Simulation summary

Within CHGNet 0.3.0 (machine-learned potential), Co2LaB2 (I4/mmm) ([001] axis strained uniaxially by +2%) is found to have a V/N of 13.1 A^3/atom.
Within vdW-DF-cx, LiNi2Sn (Fm-3m) is found to have a V/N of 13.4 A^3/atom. When it is measured, the volume is 13.25 Å³/atom (diffraction).
gamma-TiCu (P4/nmm) was studied in MACE-MPA-0 (machine-learned potential), where its V/N equals 14.4 A^3/atom. Experiment gives it a volume of 14.22 Å³/atom (diffraction).
Within MACE-MPA-0 (machine-learned potential), Al3CuCo (P3m1) is found to have a V/N of 14.1 A^3/atom.
Ti2AlN (P63/mmc) (+1.2% biaxial strain in the (0001) plane) was studied in WC, where its V/N equals 13.1 A^3/atom.
AgNaCl2 (P4/mmm) was studied in LDA, where its V/N equals 19.6 A^3/atom.
Within CHGNet 0.3.0 (machine-learned potential), MoSi2-type Au2Al (remark: doubtful: it relaxed to a cell whose proportions differ from the given one's by over 8%) is found to have a V/N of 17.5 A^3/atom.
Within r2SCAN, HfWTiC (P-6m2) is found to have a V/N of 14.9 A^3/atom.